{"formula": "Mn2Ga2Si", "sg": "P-3m1", "case": "-2% biaxial strain in the (0001) plane", "xc": "r²SCAN", "net spin moment [μB per atom]": 0.93}
{"formula": "Ag3LaGa2O6", "sg": "C2/m", "case": "+1% uniaxial strain along [100]", "xc": "HSE06", "computed Eg (direct) [eV]": 2.236, "E_strain [meV per atom]": 0.645, "uniaxial stress σ (positive in tension) [GPa]": 1.470}
{"formula": "C4F12O5Sb2", "sg": "C2/c", "case": "at a pressure of 2 GPa", "xc": "vdW-DF3-opt1", "cell volume per atom [A^3/atom]": 12.2, "expt.": "C4F12O5Sb2 (C2/c) at ambient pressure: volume 14.76 Å³/atom (diffraction)"}
{"formula": "LaSnSbO6", "sg": "P-31m", "xc": "LAK", "directionally averaged hole effective mass (harmonic mean) [m_0]": 2.330}
{"formula": "Ru2SiGe", "sg": "P-3m1", "xc": "optPBE-vdW", "cell volume per atom [A^3/atom]": 13.5}
{"formula": "K3SbO4", "sg": "P-43n", "case": "-1.5% biaxial strain parallel to (001)", "xc": "PBEsol", "remark": "doubtful", "directionally averaged hole effective mass (harmonic mean) [m_0]": 5.607}
{"formula": "Na2AuBi3ZrS8", "sg": "C2/m", "xc": "PET-OMat-S (machine-learned potential)", "K0 [GPa]": 30}
{"formula": "ordered Si0.5Ge0.5", "sg": "P3m1", "xc": "M11-L", "computed VBM–CBM gap [eV]": 1.01, "expt.": "Si0.5Ge0.5 (alloy, amorphous): optical gap 1.43 eV (film, hydrogenated a-Si,Ge:H, about 50 at.% Ge, magnetron sputtered, Tauc plot)"}
{"formula": "Ag2Al", "sg": "Pmmn", "case": "-0.5% biaxial strain in the (001) plane", "xc": "r²SCAN", "unit cell dimension a [Å]": 2.953, "b-axis lattice constant [Å]": 3.941, "c [Å]": 8.552, "mass density [g/cm3]": 8.099, "mean distance to the closest neighbouring atom [Å]": 2.758, "minimum first-shell distance around Al [Å]": 2.743, "expt.": "unstrained Ag2Al (Mg type (hP2), P63/mmc): density 8.12 g/cm³"}
{"formula": "Ta6CrMo5", "sg": "Immm", "xc": "MACE-MPA-0 (machine-learned potential)", "K0 [GPa]": 275}
{"formula": "KNi2Se2", "sg": "I4/mmm", "xc": "PBEsol", "cell volume per atom [A^3/atom]": 19.2, "expt.": "volume 20.49 Å³/atom (diffraction)"}
{"formula": "ZrNi4Zn2Ge", "sg": "P4/mmm", "xc": "optB88-vdW", "cell volume per atom [A^3/atom]": 13.1}
{"formula": "Li3ScAs2", "sg": "P-3m1", "xc": "WC", "mean density of states in a window of roughly ±0.2 eV centred on EF [states/eV per atom]": 0.060}
{"formula": "La3Cu3Sb4", "sg": "I-43d", "case": "at 2 GPa", "xc": "PET-OMAD-S (machine-learned potential)", "cell volume per atom [A^3/atom]": 22.7}
{"formula": "CsRbK2Pt2Te4", "sg": "C2", "case": "+0.5% biaxial strain parallel to (010)", "xc": "r²SCAN", "E_strain [meV per atom]": 0.369, "avg. in-plane stress (+ = tension) [GPa]": 0.333}
{"formula": "Ce2Ru2Al2C", "sg": "C2/m", "case": "-1.5% [100] uniaxial strain", "xc": "PBEsol", "computed VBM–CBM gap [eV]": 0.00}